compound; symmetry; system; functional; formation energy [eV per atom]; experimental value
Sr4Ca4Ti3Ge5O24; P1; -; r2SCAN; -2.84; -
V3W5Cu2; P4/mmm; -; r2SCAN; 0.16; -
Cu3ZnBeO5; Cm; -; r2SCAN+U; -1.35; -
TiGeO2; P2/m, No. 10; -; r2SCAN+U; -2.42; -
CsKCoH3; C2/m, No. 12; -; r2SCAN; -0.10; -
Al2VO4; Imma, No. 74; -; r2SCAN; -2.95; -
LaNiRhAl5; Imm2, No. 44; -; r2SCAN; -0.74; -
GeS2; P6222; -; r2SCAN+rVV10; -0.08; GeS2 (P21/c): formation enthalpy = -125 kJ/mol (at 298 K, by fluorine bomb calorimetry)
SeO2; P42/mbc, No. 135; nonmagnetic calculation; r2SCAN+rVV10; -0.75; SeO2 (tetragonal, P42/mbc): formation enthalpy = -225.4 kJ/mol (298.15 K)
Sc2W; Fd-3m; -; r2SCAN; 0.40; -
Ag10Cu8Mg2O15; I41/a, No. 88; -; r2SCAN+rVV10; -0.72; -
Ta3Ru5; Cmmm, No. 65; -; r2SCAN; -0.36; -
LiSrCuO2; C2/c, No. 15; nonmagnetic calculation; r2SCAN; -1.90; -
SrZnSb3; C2/m, No. 12; -; r2SCAN; -0.47; -
Sc3ZrN; C2/m; -; r2SCAN; -0.86; -
Ga6B; Pma2, No. 28; -; r2SCAN; 0.10; -
HfFeAlH; C2/m, No. 12; -; r2SCAN; -0.39; -
bixbyite La2O3; -; -; r2SCAN; -3.68; La2O3 (hexagonal, P-3m1): formation enthalpy = -428.7 kcal/mol, or -3.718 eV/atom (298.15 K)
Li2MnF3; P4/mmm, No. 123; -; HSE06; -2.61; -
YBe4Al; F-43m, No. 216; -; r2SCAN; 0.13; -
CuV2S4; F-43m, No. 216; -; PBEsol; -0.84; -
Zn2OTe; Pna21, No. 33; -; r2SCAN+rVV10; -0.96; -
Co2TiSi; Fm-3m, No. 225; -; r2SCAN; -0.69; formation enthalpy = -245 kJ/mol (give or take 0.018, at 298 K, by direct synthesis calorimetry)
Cu2Se3; C2/m, No. 12; -; r2SCAN+rVV10; -0.15; -
BaBiCuF7; Pc, No. 7; -; r2SCAN; -2.85; -
Ni2ZrO4; Pc, No. 7; -; r2SCAN+U; -2.29; -
MnHfF6; Fm-3m, No. 225; -; r2SCAN; -3.63; -
ZnInGeN3; Cc, No. 9; -; r2SCAN; -0.23; -
SO; P31, No. 144; -; r2SCAN+rVV10; -0.77; -
Y4InN5; R-3m, No. 166; -; r2SCAN+rVV10; -1.63; -
CoPt2Te4; P-3m1, No. 164; -; r2SCAN+rVV10; -0.34; -
GaNbO3; P21/c, No. 14; -; r2SCAN; -2.34; -